Computed values

PET-MAD-S 1.6 (machine-learned potential) gives Ge₂Pb₇C₃ (No. 8) a mean atomic volume of 24.9 Å^3/atom.
r2SCAN predicts that Y6As2SbBi3 (C2/m) (at 2 GPa) has a calculated bandgap of 0.00 eV.
LDA gives CdSnMg₂Te₄ (No. 82) a formation enthalpy of -0.45 eV per atom.
PBEsol predicts that a two-dimensional structure of tin disulfide has a conduction band minimum below the vacuum level of 5.23 eV.
PBEsol+DMFT predicts that Nb₂Mn₃Al (No. 123) (fixed V₂Mn₃Al cell) has a calculated bandgap of 0.00 eV.
PBEsol gives Heusler MnCo2Si (Fm-3m) (-1.2% biaxial strain in the (001) plane) a net spin moment of 1.25 μ_B/atom. Experimentally, unstrained MnCo2Si (L2_1 full Heusler, Fm-3m) has a saturation moment per atom of 1.275 μB.
HSE06 gives NiAs-type niobium monosulfide (No. 194) (-2.25% axial strain in the [112̄0] direction) a calculated bandgap of 0.00 eV.
HSE06 gives W₂MnPd₉ (No. 123) a formation enthalpy of -0.19 eV per atom.
r2SCAN+rVV10 gives Nb3Ru6Ti2Al (Immm) a mean atomic volume of 14.8 Å^3/atom.
r2SCAN gives ilmenite magnesium metastannate a bulk modulus B0 of 162 GPa.
r2SCAN predicts that Sr₃MnN₃ (No. 176) (spin-unpolarized) has a cell parameter a of 7.698 Å, a c lattice constant of 5.227 Å, a density ρ of 4.455 g cm⁻³ and an average nearest-neighbor distance ⟨dNN⟩ of 2.119 Å. When Sr3MnN3 (P63/m) is measured, a = 7.642 Å.
OFR2 gives Ba₃LaCu₄ (No. 123) (remark: doubtful: it includes the strain energy of another functional's geometry) a formation enthalpy of 0.04 eV per atom.
HSE06 gives In₄Al₂P₃Sb₂As (No. 146) (-2.25% (101̄0) biaxial strain) a calculated direct band gap of 0.465 eV, a strain energy per atom of 10.68 meV atom⁻¹ and a half-trace of the in-plane stress tensor (compression negative) of -2.775 GPa.
BLYP+D3 predicts that K₃Rb₃H₄Br₂ (No. 5) has a formation enthalpy of -1.03 eV per atom.
OFR2 gives Sn₃Si₂C₃ (No. 42) a calculated bandgap of 0.00 eV.
r2SCAN predicts that VMnFeGa (No. 216) (remark: doubtful) has a near-Fermi-level density of states (DOS, window half-width ≈ 0.4 eV) of 0.688 states/eV per atom, an electron spin polarization in an energy window around EF of -27.68 % and a maximum local spin moment of 3.514 μ_B.
HSE06 gives CaNiF₆ (No. 148) (remark: doubtful: two programs disagree under PBEsol) a R at 589 nm of 6.138 % and a refractive index at 589 nm of 1.659.
r2SCAN gives YAuOS (Cmme) (+2% biaxial strain in the (001) plane) a calculated bandgap of 0.85 eV.
HSE06 gives ZnHg₃STe₃ (No. 25) a calculated direct band gap of 0.270 eV.
r2SCAN predicts that La2YBiO4Te2 (Amm2) (-3% uniaxial strain along [010], other dimensions held) has an average nearest-neighbor distance ⟨dNN⟩ of 2.514 Å, a d_min(O–first shell) of 2.250 Å and a largest O–ligand distance in the first coordination shell of 2.372 Å.
r2SCAN+SOC gives CsCl-type RhFe (fixed RhGa cell) a net spin moment of 2.20 μ_B/atom. Experimentally, unstrained RhFe (CsCl-type, Pm-3m) has a saturation moment per atom of 1.85 μB (polycrystal, 52.0 at.% Rh; high-temperature ferromagnetic phase, extrapolated to 0 K, magnetization).
r2SCAN predicts that SnO2 (C2/m) has an average distance from the Sn site to its 6 nearest neighbors of 2.076 Å.
r2SCAN predicts that V2PtNi3 (P4/mmm) (on the lattice of V2FeNi3) has a near-Fermi-level density of states (DOS, window half-width ≈ 0.2 eV) of 1.008 states/eV per atom.
LDA gives Mg₃AuIn₂ (No. 123) (remark: doubtful: it includes the strain energy of another functional's geometry) a formation enthalpy of -0.31 eV per atom.
PBEsol+D3 gives GeI₃ (No. 148) (-3% (101̄0) biaxial strain) a calculated bandgap of 1.25 eV.
HSE06+D3(BJ) gives CH6F6N3As (R-3m) (at 1.5 GPa) a calculated bandgap of 5.35 eV.
r2SCAN gives ditantalum silicide (No. 140) (+0.8% axial strain in the [100] direction) a mean atomic volume of 16.1 Å^3/atom.
r2SCAN gives Ag2CdSiS3Te (Pm) a mean atomic volume of 24.4 Å^3/atom.
MACE-MPA-0 (machine-learned potential) gives Zn2PbSe4 (I-4) a formation enthalpy of -0.42 eV per atom.
r2SCAN gives Fe₄CoSn₂ (No. 166) (remark: doubtful: it includes the strain energy of another functional's geometry) a formation enthalpy of 0.11 eV per atom.
PBEsol predicts that TaCu (Pm-3m) has a mean atomic volume of 14.7 Å^3/atom.
r2SCAN predicts that Sr4Ni3PdIn4 (Pm) (-1% biaxial strain in the (010) plane) (remark: doubtful) has a strain energy per atom of 1.312 meV atom⁻¹.